Simulation summary

At the PBE0 level, GdBi31O16Se32 (space group P4mm) shows a PBE0 band gap of 1.63 eV.

According to PBE0, GdBi5Ge6Te15 (space group P31m) has a PBE0 band gap of 1.77 eV.

At the PBE0 level, YHfTaO6 (space group P212121) shows a PBE0 band gap of 6.58 eV.

At the PBE0 level, double perovskite Ca2AlTaO6 shows a PBE0 band gap of 6.65 eV.

At the PBE0 level, cubic perovskite rubidium magnesium trifluoride shows a PBE0 band gap of 10.36 eV.

At the PBE0 level, Ac2Mo3O12 (space group C2/c) shows a PBE0 band gap of 6.00 eV.

At the PBE0 level, lanthanum(III) molybdate (space group C2/c) shows a PBE0 band gap of 5.87 eV. Experiment gives it a band gap of 3.6 eV (crystalline La2Mo3O12 with isolated MoO4 tetrahedra, powder, diffuse reflectance).